DFT results

monoclinic TaPt$_{5}$ (C2/m); DFT-HSE06; calculated band gap 0.00 eV
vacancy-ordered double perovskite cesium hexabromohafnate, fixed Cs$_{2}$PoBr$_{6}$ cell; DFT-HSE06; calculated band gap 4.38 eV
monoclinic Cu$_{2}$GeSeS$_{2}$ (Cc); AM05 (remark: doubtful: the gap is so narrow that the bands may be crossed or inverted); calculated band gap 0.04 eV
SrTa7O9 (P4/mmm); DFT (LDA); calculated band gap 0.00 eV
ZrPd2NiSi4 (Pm), +2.25% biaxial strain in the (100) plane; DFT-r2SCAN; calculated band gap 0.00 eV
rhombohedral CaSrSTe (R3m); DD-r²SCANH+SOC; calculated band gap 2.66 eV
trigonal H$_{8}$TiN$_{2}$F$_{6}$ (P$\bar{3}$m1), at 1 GPa; DD-r²SCANH; calculated band gap 10.28 eV
rhombohedral MgLa$_{2}$ZrO$_{6}$ (R$\bar{3}$); DFT-HSE06; calculated band gap 6.13 eV
orthorhombic Y$_{2}$Ga$_{4}$ScAlN$_{8}$ (Amm2), uniaxial [001] strain of -1%; DFT-HSE06; calculated band gap 2.70 eV
monoclinic PdNb$_{2}$Te$_{6}$ (C2/m); vdW-DF-cx; calculated band gap 0.00 eV
orthorhombic Ti$_{3}$NbSi$_{2}$ (Cmcm); DFT-r2SCAN; calculated band gap 0.00 eV
trigonal MgCdS$_{2}$ (P$\bar{3}$m1); DFT-HSE06; calculated band gap 2.48 eV
trigonal Pb$_{3}$Nb$_{2}$TiO$_{9}$ (P$\bar{3}$m1), fixed Ba$_{3}$Nb$_{2}$TiO$_{9}$ cell; DFT-r2SCAN; calculated band gap 0.00 eV
TaPd3 (Pmmn); DFT-PBEsol; calculated band gap 0.00 eV
triclinic C$_{8}$H$_{10}$N$_{2}$O$_{6}$ (P1); evGW0@r²SCAN; calculated band gap 6.43 eV
Mn4NiAl5 (P4/mmm), +2% biaxial strain in the (100) plane, other dimensions held; DFT-r2SCAN; calculated band gap 0.00 eV
tetragonal SrTaNiAs$_{2}$ (I$\bar{4}$m2); DFT-HSE06; calculated band gap 0.00 eV
In3Ga2AlP6 (Pm); GW (G₀W₀@PBEsol); calculated band gap 1.75 eV
monoclinic Ag$_{2}$AlGaS$_{2}$Te$_{2}$ (C2); GW (G₀W₀@HSE06); calculated band gap 2.13 eV
PbHfO3 (Ima2), +3% shear strain between [001] and [010]; PBE0; calculated band gap 3.86 eV [expt.: unstrained PbHfO3 (perovskite, Pbam): band gap 3.4 eV (optical measurement)]
cubic Cd$_{3}$In (Pm$\bar{3}$m), under biaxial strain of +1.6% in the (001) plane; DFT-HSE06; calculated band gap 0.00 eV
CrMoRu6 (P-6m2); DFT-HSE06; calculated band gap 0.00 eV
monoclinic C$_{20}$H$_{14}$S$_{2}$ (P2$_{1}$/c); SCC-DFTB+LJ (tight binding); calculated band gap 1.75 eV
tetragonal Fe$_{2}$PbSi (P4/mmm); DFT-r2SCAN; calculated band gap 0.00 eV
rhombohedral Al$_{5}$B$_{2}$N$_{5}$P$_{2}$ (R3m); r²SCAN-L; calculated band gap 0.00 eV
CdMn3Se2Te2 (R3m), at 0.5 GPa; DFT-HSE06 (remark: not the ground state; doubtful); calculated band gap 0.92 eV
LaNa2BiS4 (P-1); DFT-r2SCAN; calculated band gap 2.72 eV
tetragonal Mg$_{4}$GaSn$_{5}$ (P4/mmm), uniaxial [110] strain of +2%; DFT-PBEsol; calculated band gap 0.00 eV
hexagonal TiMoCo$_{6}$ (P$\bar{6}$m2), at 8 GPa; AM05; calculated band gap 0.00 eV
monoclinic Bi$_{2}$InS$_{4}$Cl (C2/m); vdW-DF3-opt1; calculated band gap 1.46 eV
Cr4ZrSe8 (P-3m1); PBEsol+SOC; calculated band gap 0.00 eV
Ca3Ga4Si2 (C2/m), -2% uniaxial strain along [100]; GAM; calculated band gap 0.00 eV